First-principles data

compound & space group & case & measured & functional & remark & result \\
\hline
ScInTe2 & R3m, rhombohedral & point defect As_Te (site 1 of 2), 1 of 14 replaced & - & r²SCAN & - & average DOS within approximately ±0.4 eV of the Fermi level 0.130 states/eV per atom \\
CsLaTe2 & R3m, rhombohedral & - & - & r2SCAN+SOC & doubtful: it includes the strain energy of another functional's geometry & enthalpy of formation -1.8 eV atom⁻¹ \\
SrRh4Ga6 & P-6m2, hexagonal & point defect Ga_i⁰, 33-atom host supercell & - & PBEsol & - & maximum host-atom displacement 1.825 Å \\
TaNb2 & - & thin (001)-oriented layer, about 10 Å thick, with hafnium in place of the outermost niobium & - & HSE06 & - & electron work function 3.4 eV \\
K2Ag2GeS4 & Fddd, orthorhombic & - & K2Ag2GeS4 (C2/c): volume 24.66 Å³/atom (diffraction) & PET-MAD-S 1.6 (machine-learned potential) & - & cell volume per atom 25 Å^3/atom \\
Zn4Se3Te & Pmm2, orthorhombic & point defect Sb_Te, 1 of 4 replaced & - & r2SCAN+D3(BJ) & - & a-axis lattice constant 4.045 Å; unit-cell edge length b 8.219 Å; c-axis length 5.660 Å; ⟨d⟩ from the doped site to its 4 NNs 2.688 Å; volumetric strain based on volume per atom -0.319 % \\
Fr4TiSe4 & I-42m, tetragonal & point defect V_Ti⁰, 36-atom host supercell & - & PBEsol & - & calculated largest energy gap near the Fermi level 1.119 eV; calculated gap between the highest occupied and lowest unoccupied levels 0.000 eV \\
Sn3Ge7Si6 & Cm, monoclinic & point defect V_Sn⁰ (site 2 of 3), relative to the pure elements, supercell of 32 atoms & - & PBEsol & - & defect formation energy 1.6 eV \\
MgPtCu4 & F-43m, cubic & - & - & r²SCAN & - & a-axis lattice constant 6.795 Å \\
MgZnHfO4 & Imma, orthorhombic & point defect Zn_Hf⁰, relative to the pure elements, supercell of 28 atoms & - & HSE06 & doubtful: it includes the strain energy of another functional's geometry & defect formation energy 10.8 eV \\
Ba2La4Sb3O2(101) slab & I4/mmm, tetragonal & 14.5-Å-thick slab & - & MACE-MPA-0 (machine-learned potential) & - & γ_surf 0.6 J m-2 \\
hexagonal perovskite barium nickel trioxide & - & point defect Ta_Ni, 1 of 6 replaced & - & HSE06 & - & calculated largest energy gap near the Fermi level 1.288 eV; calculated gap between the highest occupied and lowest unoccupied levels 1.075 eV; total spin magnetic moment of the cell 1 Bohr magnetons; max. atomic spin moment m_s 0.437 Bohr magnetons \\
CsGaO2 & C2/m, monoclinic & - & - & HSE06 & - & calculated E_gap 3.8 eV \\
Ga2Se2Te & I41md, tetragonal & point defect Bi_Te, 1 of 6 replaced & - & r2SCAN+D4 & - & total spin magnetic moment of the cell 1 Bohr magnetons; max. atomic spin moment m_s 0.359 Bohr magnetons \\
BaRhPt2Ga4(10-10) slab & R-3m, rhombohedral & 3.7-Å-thick slab & - & PBEsol & - & electron work function 3.8 eV \\
stannite Cu2CdSnSe4 & I-42m & N substituting for Se, 1 in 16 & - & PBEsol & - & calculated gap between the highest occupied and lowest unoccupied levels 0.000 eV \\
AcCN2F(010) slab & P21/m, monoclinic & 10.3-Å-thick slab & - & PBEsol & - & ionization potential (IP) 4.5 eV \\
ZrIrAs(10-10) slab & P-62m, hexagonal & 22.7-Å-thick slab & - & HSE06 & - & average DOS within approximately ±0.2 eV of the Fermi level 0.340 states/eV per atom \\
MoTe2 (molybdenum(IV) telluride) & - & point defect Al_Mo in a sheet, 1 of 12 replaced & - & HSE06 & doubtful & electron affinity χ 4.5 eV \\
ZnPt20Ag15 & Cm, monoclinic & - & - & HSE06 & - & average DOS within approximately ±0.4 eV of the Fermi level 0.568 states/eV per atom \\
Sc3ZnAl3Ge2(10-10) slab & P-62m, hexagonal & 5.9-Å-thick slab & - & r²SCAN & - & γ_surf 1.2 J m-2 \\
WSi2C3 & - & thin (010)-oriented layer, roughly 14 angstroms thick, using the ordered phase's crystallographic axes, outermost carbon atoms replaced by germanium & - & HSE06 & - & average DOS within approximately ±0.2 eV of the Fermi level 0.221 states/eV per atom \\
HfCrSi & Pnma & (100) surface, 13.3 Å film & - & r²SCAN & doubtful & average DOS within approximately ±0.2 eV of the Fermi level 0.476 states/eV per atom; spin polarization around the Fermi energy -5.22 %; max. atomic spin moment m_s 3.478 Bohr magnetons \\
Cu2InAlO4 & Imm2 & Mg substituting for Al, 1 in 4 & - & r2SCAN+rVV10 & - & calculated largest energy gap near the Fermi level 1.245 eV; calculated gap between the highest occupied and lowest unoccupied levels 0.000 eV \\